Task: estimate the GGA-PBEsol result for La<sub>2</sub>ZnPtO<sub>6</sub> [C2/m, no. 12].
Answer: atomic volume 12.4 Å3/atom

Task: estimate the HSE06 result for Ga<sub>2</sub>B<sub>2</sub>P<sub>3</sub>Sb [R3m, no. 160] (+4.5% biaxial strain in the (0001) plane).
Answer: theoretical energy band gap 0.83 eV

Task: estimate the vdW-DF-C09 result for RhPtCu<sub>2</sub>Al<sub>2</sub> [Fmm2, no. 42] (remark: doubtful: it includes the strain energy of another functional's geometry).
Answer: formation enthalpy -0.16 eV per atom

Q: What does rSCAN give for WMoCo [P3m1, no. 156]?
A: The net magnetization is 0.52 μ_B/atom.

Task: estimate the GGA-PBEsol result for BiTaO<sub>4</sub> [P2/c, no. 13] (on the lattice of InTaO4).
Answer: m<sub>e</sub>* 0.82 m_e

Task: estimate the PET-OMat-S (machine-learned potential) result for ZnSiO<sub>3</sub> [Ibam, no. 72] (remark: doubtful: a label or description may not fit the structure that was computed).
Answer: atomic volume 14.4 Å3/atom
In experiments on ZnSiO3 (C2/c), the volume is 11.05 Å³/atom (diffraction).

Q: What does r²SCAN+D3(BJ) give for GaBr<sub>2</sub>I [C2/m, no. 12] (at 2 GPa) (remark: doubtful)?
A: The hole effective mass (harmonic mean over directions) is 2.015 m_e.

Task: estimate the r²SCAN result for rutile WO2 [P42/mnm] (at 4.5 GPa).
Answer: ΔV/V -1.374 %

Task: estimate the r²SCAN+SOC result for Au2Ag6Bi [Immm] (at 3 GPa) (remark: doubtful: the k-mesh, or the interpolation on it, may be too coarse).
Answer: D(E) averaged from about 0.2 eV below to about 0.2 eV above E<sub>F</sub> 0.242 states/eV per atom

Q: What does r²SCAN give for CoInAl<sub>2</sub> [Cmcm, no. 63]?
A: The D(E) averaged from about 0.2 eV below to about 0.2 eV above E<sub>F</sub> is 0.382 states/eV per atom, the Voigt–Reuss–Hill shear modulus is 49.62 GPa, the E<sub>VRH</sub> is 128.8 GPa, the Poisson's ratio (Hill) is 0.298, the longitudinal wave velocity of the polycrystalline aggregate is 5.385 km s⁻¹ and the S-wave velocity of the polycrystalline material is 2.888 km s⁻¹.

Task: estimate the r²SCAN result for TiWCo<sub>9</sub>Cu [R3m, no. 160] (+0.75% uniaxial strain along [1-100]) (remark: doubtful).
Answer: theoretical energy band gap 0.00 eV

Q: What does PET-OMat-S (machine-learned potential) give for CoCuAgAl<sub>3</sub> [I4/mmm, no. 139]?
A: The atomic volume is 13.7 Å3/atom.

Task: estimate the r²SCAN result for Na<sub>3</sub>CrH<sub>6</sub> [C2/m, no. 12].
Answer: m<sub>e</sub>* 0.82 m_e

Task: estimate the HSE06+D3 result for C<sub>7</sub>H<sub>7</sub>ClO<sub>4</sub> [P-1, no. 2] (+1.5% biaxial strain in the (010) plane).
Answer: cell parameter a 3.825 angstrom, b-axis lattice constant 8.004 angstrom, unit-cell edge length c 13.18 angstrom, mass density 1.593 g/cc, mean nearest-neighbour (NN) spacing 1.147 angstrom and distance from chlorine to the closest atom in its first coordination shell 1.722 angstrom
In the lab, C7H7ClO4 (P-1) shows a = 3.729, b = 8.243, c = 13.056 Å (single crystal, 120 K, single-crystal diffraction, on the paper's own axes).

Q: What does SevenNet-l3i5 (machine-learned potential) give for Pt<sub>2</sub>Co<sub>3</sub>Ni<sub>2</sub>Al<sub>7</sub> [P2/m, no. 10] (+3% shear strain between [010] and [100])?
A: The E(ε) − E(0) is 2.736 meV atom⁻¹ and the shearing stress is 2.314 GPa.

Q: What does WC give for Y<sub>4</sub>Sb<sub>3</sub>Se [Pmm2, no. 25] (remark: doubtful: it includes the strain energy of another functional's geometry)?
A: The formation enthalpy is -1.33 eV per atom.

Task: estimate the HSE06 result for La<sub>3</sub>Li<sub>2</sub>Ga<sub>2</sub> [C2/m, no. 12].
Answer: atomic volume 26.7 Å3/atom

Task: estimate the optB86b-vdW result for CrFe<sub>2</sub>Rh [I-4m2, no. 119] (remark: doubtful: it includes the strain energy of another functional's geometry).
Answer: formation enthalpy 0.01 eV per atom

Q: What does MGGAC give for FeNi3S4 [P-43m] (+3% biaxial strain in the (001) plane) (remark: doubtful)?
A: The D(E) averaged from about 0.2 eV below to about 0.2 eV above E<sub>F</sub> is 0.504 states/eV per atom and the maximum spin magnetic moment on a single atom is 2.527 μ_B.

Task: estimate the HSE06 result for Mo<sub>2</sub>Ag<sub>2</sub>NiAl<sub>3</sub> [P4mm, no. 99].
Answer: D(E) averaged from about 0.2 eV below to about 0.2 eV above E<sub>F</sub> 0.348 states/eV per atom, spin polarisation near the Fermi level 11.03 %, elastic stiffness c44 65.99 GPa, maximum spin magnetic moment on a single atom 1.109 μ_B, Poisson's ratio (Hill) 0.278 and longitudinal wave velocity of the polycrystalline aggregate 5.012 km s⁻¹

Task: estimate the HSE06 result for Sr<sub>2</sub>Ru<sub>4</sub>CuSb<sub>3</sub> [P-4m2, no. 115] (remark: doubtful: it includes the strain energy of another functional's geometry).
Answer: formation enthalpy -0.32 eV per atom

Q: What does r²SCAN give for Co2AlSn [Cmcm]?
A: The D(E) averaged from about 0.4 eV below to about 0.4 eV above E<sub>F</sub> is 0.299 states/eV per atom, the spin polarisation near the Fermi level is 21.49 % and the maximum spin magnetic moment on a single atom is 0.821 μ_B.

Task: estimate the LDA result for Ca2InGaN2 [P4mm].
Answer: D(E) averaged from about 0.2 eV below to about 0.2 eV above E<sub>F</sub> 0.139 states/eV per atom

Task: estimate the r²SCAN result for Cr<sub>2</sub>Ir [C2/m, no. 12].
Answer: D(E) averaged from about 0.2 eV below to about 0.2 eV above E<sub>F</sub> 0.890 states/eV per atom

Task: estimate the LAK result for delafossite CuAlO2 [R-3m] (+1% uniaxial strain along [0001]).
Answer: atomic volume 10.2 Å3/atom
In the lab, unstrained CuAlO2 (R-3m) shows a volume of 10.04 Å³/atom (diffraction).

Q: What does r²SCAN give for Ni7Sn [P-6m2]?
A: The cell parameter a is 5.093 angstrom, the unit-cell edge length c is 4.148 angstrom, the mass density is 9.437 g/cc, the mean nearest-neighbour (NN) spacing is 2.485 angstrom, the distance from tin to the closest atom in its first coordination shell is 2.547 angstrom and the longest Sn bond length in the first coordination shell is 2.589 angstrom.

Task: estimate the SCAN+rVV10 result for TiSn<sub>3</sub>S<sub>4</sub>Se<sub>4</sub> [Pm, no. 6] (remark: doubtful: it includes the strain energy of another functional's geometry).
Answer: formation enthalpy -0.63 eV per atom

Q: What does HSE06 give for Ni<sub>5</sub>Ag<sub>2</sub>Sb [I4/mmm, no. 139]?
A: The lowest zone-centre optic mode frequency (negative when imaginary) is 91.78 cm⁻¹.

Q: What does GGA-PBEsol give for Hf5FeAg4 [P4/mmm]?
A: The net magnetization is 0.04 μ_B/atom.

Q: What does OFR2 give for Ti2TaMo5 [I4/mmm]?
A: The D(E) averaged from about 0.4 eV below to about 0.4 eV above E<sub>F</sub> is 1.081 states/eV per atom.

Q: What does MACE-MPA-0 (machine-learned potential) give for InAu<sub>2</sub>Sb [P-1, no. 2]?
A: The Voigt–Reuss–Hill shear modulus is 14.36 GPa, the E<sub>VRH</sub> is 40.25 GPa, the highest Gamma-point phonon wavenumber of the calculated cell is 127.6 cm⁻¹, the energy per atom referenced to the Pm atomic arrangement is 0.227 meV atom⁻¹, the Poisson's ratio (Hill) is 0.401 and the longitudinal wave velocity of the polycrystalline aggregate is 2.749 km s⁻¹.

Task: estimate the vdW-DF3-opt1 result for Zr<sub>2</sub>PtS<sub>6</sub> [P-31m, no. 162] (+1% biaxial strain in the (0001) plane).
Answer: atomic volume 21.6 Å3/atom